Calculated properties

Al substituting for Cr in a sheet of GeCrTe3 (1 in 6) was studied in PBEsol, where its lattice constant a equals 6.810 Å, its separation of the outermost nuclei along the surface normal equals 3.476 Å, its avg. dopant–NN distance (6 neighbors) equals 2.802 Å and its ΔA_atom/A_atom equals 0.334 %. Within r2SCAN, La4Hf3ZrO14 [R-3m, No. 166] is found to have a formation energy per atom of -3.84 eV per atom. In experiments on In5P2As3 (alloy, F-43m), the band gap is 0.79 eV (film, 77 K, photoluminescence). The (11-20) facet of In5P2As3 [R3m, No. 160] (6.5-Å-thick slab) was studied in PBE, where its calculated lowest direct bandgap equals 0.890 eV. Within r2SCAN, the (001) facet of LuAgSe2 [P2_12_12_1, No. 19] (13.4-Å-thick slab) is found to have an electron affinity of 4.45 eV. The (100) facet of BeCdSn2P4 [I-4, No. 82] (14.2-Å-thick slab) was studied in PBE+D3 (remark: doubtful: it includes the strain energy of another functional's geometry), where its surface formation energy equals 1.12 J/m2. The (11-20) facet of Ti2CN [R-3m, No. 166] (4.5-Å-thick slab) was studied in r2SCAN (remark: doubtful: it includes the strain energy of another functional's geometry), where its surface formation energy equals 3.59 J/m2. Within AM05, SnSi2Ge3 [Imm2, No. 44] is found to have a calculated lowest direct bandgap of 0.663 eV. Within MACE-MPA-0 (machine-learned potential), Fe2Mn [I4/mmm, No. 139] is found to have an average volume per atom of 10.9 Å³ per atom. A sheet of MoSTe [P-3m1, No. 164] (2-layer stack) was studied in optB86b-vdW, where its ionization potential (IP) equals 6.05 eV. Within AM05, SrPt2 [Fd-3m] (remark: doubtful: it includes the strain energy of another functional's geometry) is found to have a formation energy per atom of -0.78 eV per atom. The (001) facet of CuAl5 [P2/m, No. 10] (20.0-Å-thick slab) was studied in PET-MAD-S 1.6 (machine-learned potential), where its surface formation energy equals 0.98 J/m2. TiSiN2O [P21] was studied in r2SCAN+D3(BJ)-ATM, where its average volume per atom equals 13.9 Å³ per atom. Within LDA, the (11-20) facet of Ga3AlAs4 [R3m, No. 160] (10.0-Å-thick slab) (remark: doubtful: it includes the strain energy of another functional's geometry) is found to have a surface formation energy of 0.84 J/m2. A substitutional Zn impurity at the Pd site (Zn(Pd)) in L12 PdCu3 [Pm-3m, No. 221] (1 out of 8) was studied in PBE, where its lattice constant a equals 3.723 Å, its avg. dopant–NN distance (12 neighbors) equals 2.616 Å and its ΔV_atom/V_atom equals -0.408 %. Within r2SCAN, a sheet of Hf2Zr2S5Se3 [Cm, No. 8] (1-layer slab) is found to have a direction-averaged hole mass m_h (harmonic mean) of 0.221 m_0. As measured, bulk CuBiOTe (P4/nmm) has a band gap of 0.4 eV (optical measurement). Within r2SCAN, the (100) facet of CuBiOTe [P4/nmm, No. 129] (4.0-Å-thick slab) (remark: doubtful: so small a gap may close between the k-points) is found to have a calculated band gap E_g of 0.06 eV. Within PBEsol, Ga5AlP4As2 [P3m1, No. 156] is found to have a C13 of 34.94 GPa, a C33 of 176.4 GPa, a C44 of 38.13 GPa, a Poisson's ratio (Voigt–Reuss–Hill average) of 0.251 and a Vickers hardness H_V from an empirical formula of 7.185 GPa. Mg3Zn4O7 [R3m, No. 160] was studied in PBE, where its lattice constant a equals 3.269 Å and its lattice constant c equals 55.84 Å. Within PBE+D3(BJ), a sheet of Ga2SeS [P6_3mc, No. 186] (3-layer stack) (remark: doubtful) is found to have an ionization potential (IP) of 5.91 eV. The (11-20) facet of TlBiSe2 [R-3m, No. 166] (10.8-Å-thick slab) was studied in HSE03, where its electron affinity equals 4.27 eV. Within LDA, the (010) facet of CoNiB2 [Pmc2_1, No. 26] (7.8-Å-thick slab) (remark: doubtful: it includes the strain energy of another functional's geometry) is found to have a surface formation energy of 2.95 J/m2. Within r2SCAN, a sheet of PdPtTeSeS2 (remark: doubtful: it includes the strain energy of another functional's geometry) is found to have an enthalpy of mixing from the two-dimensional end members PdPtSe2S2 and PdPtTe2S2 of the same structure type of -5.545 meV per atom. Within PBE+D3, a substitutional Ge impurity at the P site (Ge(P)) in thortveitite-type Mg2P2O7 (16.7% Ge-doped) is found to have a net spin magnetization integrated over the cell of 1 μ_B and a highest spin moment of any atom of 0.292 μ_B. Within PBE, a neutral vacant Al site (Vac(Al)) (site 2 of 3) in InAl3N4 [Cm, No. 8] (32-atom simulation cell) (remark: doubtful: the moment doesn't fit the electron count, so bands are partly filled on this k-mesh) is found to have a net spin magnetization integrated over the cell of 2.812 μ_B and a highest spin moment of any atom of 0.650 μ_B. Within PBEsol, ZrTiSi2O8 [Pm, No. 6] (remark: doubtful: the cell and its end members may not have kept one structure) is found to have a ΔE_mix vs. Pmc21 TiSiO4 and Pmc21 ZrSiO4 of 21.51 meV per atom. The (010) surface of Ge2STe [Cm] (6.0 Å film) was studied in PBEsol, where its surface formation energy equals 0.43 J/m2. Within LDA, CdZrNi2In [Cmmm, No. 65] is found to have an average volume per atom of 16.1 Å³ per atom. The (110) facet of rocksalt LiH (14.1-Å-thick slab) was studied in PBE, where its ionization potential (IP) equals 4.19 eV. Na6ZnSe4 [P6_3mc, No. 186] was studied in PBEsol, where its formation energy per atom equals -0.99 eV per atom. Sn4CuAu3 [P-3m1] was studied in PBEsol, where its density of states within about 0.4 eV of the Fermi energy equals 0.367 states/eV per atom. Experimentally, bulk Ga0.5In0.5Sb (alloy, F-43m) has a band gap of 0.34 eV. Within PBE+D3, the (11-20) facet of InGaSb2 [P3m1, No. 156] (8.9-Å-thick slab) is found to have a calculated lowest direct bandgap of 1.126 eV. Cu substituting for Ni (site 1 of 2) in CoNi4Si10 [Immm] (12.5% Cu) was studied in PBE, where its density of states within about 0.4 eV of the Fermi energy equals 0.260 states/eV per atom.